First-principles data

We ran DFT-HSE06 on Bi2OSe2 (P4/nmm) and found that its calculated bandgap is 1.13 eV.

We ran DFT-r2SCAN on LiAg3 (I4/mmm, tetragonal) and found that its calculated bandgap is 0.00 eV.

When SnO2 (Pnma) (no spin) is calculated with PBE0, the calculated bandgap is 4.09 eV. As measured, SnO2 (P42/mnm) has a band gap of 3.6 eV (300 K, optical).

When ErHg2Cd (Fm-3m) is calculated with DFT (LDA) (remark: 4f levels left out), the calculated bandgap is 0.00 eV.

We ran DFT-HSE06 on HfSnSe4 (P4122, tetragonal) and found that its calculated bandgap is 1.02 eV.

We ran DFT-r2SCAN on Y2Sc3Se5 (R-3m, rhombohedral) and found that its calculated bandgap is 0.00 eV.

When AlTi3Mo2N3 (P4/mmm, tetragonal) is calculated with DFT-r2SCAN, the calculated bandgap is 0.00 eV.

When CaV2O5 (Pmmn, orthorhombic) is calculated with r2SCAN+U, the calculated bandgap is 1.69 eV.

We ran DFT-r2SCAN on Ba3InAsP2 (Cmce, orthorhombic) and found that its calculated bandgap is 0.91 eV.

We ran HSE06+D3 on B2S3 (Cmc21, orthorhombic) and found that its calculated bandgap is 1.34 eV. Experimentally, B2S3 (phase not stated) has a band gap of 3.7 eV.

When Cs2CdSnTe4 (C2/c, monoclinic) is calculated with DFT-HSE06, the calculated bandgap is 1.35 eV.

We ran DFT-HSE06 on Lu2O2(SO4) (C2/c, monoclinic) and found that its calculated bandgap is 7.27 eV.

When TlCuHfS3 (Pnma) is calculated with DFT-HSE06, the calculated bandgap is 1.68 eV.

When InAlSe3 (Cmc21) is calculated with DD-r2SCANH with spin-orbit coupling, the calculated bandgap is 2.12 eV.

We ran rev-vdW-DF2 on ScTiH4 (R-3m, rhombohedral) and found that its calculated bandgap is 0.00 eV.

We ran r2SCANh on LaEuSbTe (P4/mmm, tetragonal) and found that its calculated bandgap is 0.20 eV.

We ran DFT-HSE06 on Sn17Te7S24Cl20 (P1, triclinic) and found that its calculated bandgap is 0.34 eV.

We ran DFT-HSE06 on Be2B2PN5 (C2, monoclinic) and found that its calculated bandgap is 4.90 eV.

When BaLuAgTe3 (Cmcm, orthorhombic) is calculated with DFT-HSE06, the calculated bandgap is 1.40 eV.

We ran DFT-r2SCAN on CoMn3N4 (I4/mmm, tetragonal) and found that its calculated bandgap is 0.00 eV.

We ran DFT-HSE06 on Pb4Sn2TaAsO13 (Pmn21) and found that its calculated bandgap is 2.33 eV.

When Ge3SiTe6 (R3, rhombohedral) is calculated with DFT-HSE06, the calculated bandgap is 1.47 eV.

We ran TASK on InS (Pnnm, orthorhombic) and found that its calculated bandgap is 2.57 eV. Experimentally, InS (Pnnm) has a band gap of 1.9 eV (orthorhombic).

When Au3Cr7O12 (P-62m, hexagonal) is calculated with r2SCAN+U, the calculated bandgap is 1.67 eV.

We ran DFT-HSE06 on BaPdAs2O7 (C2/m, monoclinic) and found that its calculated bandgap is 3.31 eV.

When CaMnB4 (P4/mmm) is calculated with DFT-r2SCAN, the calculated bandgap is 0.00 eV.

We ran DFT-HSE06 on YOF (C2/c, monoclinic) and found that its calculated bandgap is 6.71 eV. In the lab, YOF (R-3m) shows a band gap of 7.2 eV (powder).

We ran DFT-HSE06 on Rb2KCd7TlIn3Sb13 (Cm) and found that its calculated bandgap is 0.86 eV.

When AlF3 (P4/nmm) is calculated with DFT-HSE06, the calculated bandgap is 10.03 eV. As measured, AlF3 (R-3c) has a band gap of 11.0 eV (approximate value).

When Rb2WO2F4 (Ama2, orthorhombic) is calculated with DFT-HSE06, the calculated bandgap is 5.81 eV.

We ran DFT-HSE06 on RbK2InAs2 (Pbcm, orthorhombic) and found that its calculated bandgap is 1.26 eV.

When Sc3TaS7 (R-3, rhombohedral) is calculated with DFT-r2SCAN, the calculated bandgap is 0.68 eV.